| Crystal | Symmetry | System | Functional | Remark | Result | experiment |
|---|---|---|---|---|---|---|
| ordered ZnSn0.5Ge0.5P2 | Pm, monoclinic | - | DFT-PBEsol | - | volume 21.0 Å³/atom | - |
| AlAg7 | C2/m, monoclinic | V_Ag^0 center (next to 10 Ag and 2 Al), 32-atom supercell | DFT (LDA) | - | density of states within about 0.4 eV of the Fermi level 0.293 states/eV per atom | - |
| Cu3Ni4(100) slab | I4/mmm, tetragonal | slab thickness = 3.7 Å | DFT-HSE06 | - | density of states within about 0.2 eV of the Fermi level 0.290 states/eV per atom; spin polarisation near the Fermi level -13.66 %; largest spin moment on one atom 1.136 μB | - |
| L12 TaRh3 | Pm-3m | Sb substituting for Rh, 1 in 24 | DFT-PBEsol | - | density of states within about 0.4 eV of the Fermi level 0.521 states/eV per atom | - |
| InSiTe3 | P-31m, trigonal | Sr_In center, 1 out of 6 | SCAN+rVV10 | doubtful: it includes the strain energy of another functional's geometry | substitution energy -1.86 eV | - |
| Al5Ni | P-3m1, trigonal | - | DFT-PBEsol | - | lowest optical phonon at the zone centre (negative if imaginary) 81.74 cm⁻¹ | - |
| WSi2C3(100) slab | Imm2, orthorhombic | slab thickness = 4.6 Å | EV93 | - | calculated band gap 0.00 eV | - |
| ordered HfSi0.75Ge0.25 | Pm-3m, cubic | - | MS2 | doubtful: it includes the strain energy of another functional's geometry | energy of formation -0.49 eV/atom | - |
| Ca5InSi2 | Fmmm | neutral N interstitial, 32-atom cell | r²SCAN+SOC | - | density of states within about 0.4 eV of the Fermi level 0.520 states/eV per atom | - |
| ZnCu2GeS3Te | Cm, monoclinic | Zn_Te^0 center, relative to the pure elements, supercell of 32 atoms | DFT-r2SCAN | - | defect formation energy 1.71 eV | - |
| Na2HOBr | P2_1/m, monoclinic | V_Br^0 center, relative to the pure elements, supercell of 30 atoms | SevenNet-l3i5 (machine-learned potential) | - | defect formation energy 2.69 eV | - |
| RhY2Si2 | - | (100) surface slab, approximately 13 Å thick, indexed in the unit cell of the ordered structure | AM05 | - | density of states within about 0.2 eV of the Fermi level 0.682 states/eV per atom | - |
| MgCaP | I4/mmm, tetragonal | V_Mg^0 center, relative to the pure elements, supercell of 30 atoms | rVV10 | doubtful: it includes the strain energy of another functional's geometry | defect formation energy 0.61 eV | - |
| CuPdHf(110) slab | I4mm, tetragonal | slab thickness = 7.1 Å | DFT-r2SCAN | - | work function 4.32 eV | - |
| ScTe | P63/mmc | N substituting for Te (site 2 of 2), 1 in 16 | DFT-HSE06 | doubtful | substitution energy 1.10 eV | - |
| Ir2B3 | P6_3/mmc, hexagonal | V_B^0 center (6-fold site), supercell of 70 atoms, under iridium-rich conditions | DFT-PBEsol | - | defect formation energy -0.34 eV | - |
| ordered Ta0.2Nb0.8N | Cm, monoclinic | - | AM05 | doubtful: it includes the strain energy of another functional's geometry | energy of formation -1.26 eV/atom | - |
| RhSrNaF6 | P312, trigonal | Cu_i^0 center, relative to the pure elements, supercell of 27 atoms | SevenNet-l3i5 (machine-learned potential) | - | defect formation energy 2.00 eV | - |
| MnCuGa | P-6m2 | - | PET-OMat-S (machine-learned potential) | - | bulk modulus 101 GPa | - |
| PtZrSi2 | P2_1/m, monoclinic | V_Pt^0 center, relative to the pure elements, supercell of 32 atoms | DFT-PBEsol | - | defect formation energy 3.06 eV | - |
| ordered Cd0.5Hg0.5S0.5Se0.25Te0.25 | Amm2, orthorhombic | - | DFT-r2SCAN | - | calculated band gap 0.00 eV | - |
| ZnCs2Po2 | C2/c, monoclinic | - | DFT-PBEsol | - | lattice constant a 10.73 Å; lattice constant b 15.37 Å; lattice constant c 7.296 Å | - |
| RhIr3(111) slab | Pm-3m, cubic | slab thickness = 8.8 Å | DFT-HSE06 | - | work function 5.47 eV | - |
| antifluorite Li2S | - | - | PBEsol+D3(BJ) | - | calculated smallest direct gap 4.381 eV | - |
| ordered Sr0.75Ca0.25O | Pm-3m, cubic | - | rSCAN | - | volume 16.4 Å³/atom | - |
| NbRu5Si4 | P4/mmm | (110) surface, 4.1 Å film | DFT-PBEsol | - | surface energy 2.30 J/m2 | - |
| MgB7 | Imma, orthorhombic | - | DFT-HSE06 | - | calculated widest gap near the Fermi level 2.168 eV; calculated gap between filled and empty levels 2.168 eV | band gap 1.9 eV (single crystal, UV-vis spectroscopy) |
| BiY2O2 | I4/mmm, tetragonal | Zr_Y center, 1 out of 10 | DFT-r2SCAN | - | density of states within about 0.4 eV of the Fermi level 0.125 states/eV per atom | - |
| Au3Sb2 | P2_1/c, monoclinic | Ga_Au center (6-fold site), 1 out of 18 | DFT-PBEsol | - | density of states within about 0.4 eV of the Fermi level 0.356 states/eV per atom | - |
| SnKFI2 | P2_1/m, monoclinic | 2D form, 2 layers thick | rVV10 | - | cleavage energy 0.33 J/m2 | - |
| Mn2NbZr(110) slab | P4/mmm, tetragonal | slab thickness = 8.7 Å | DFT-PBEsol | - | net moment 0.47 μB/atom | - |
| InScYN3 | C2, monoclinic | Ti_In center (site 1 of 2), 1 out of 6 | DFT-r2SCAN | - | lattice constant a 5.709 Å; lattice constant b 9.960 Å; lattice constant c 5.685 Å; mean distance from the doped site to its 6 nearest neighbours 2.235 Å; change in volume per atom -1.425 % | - |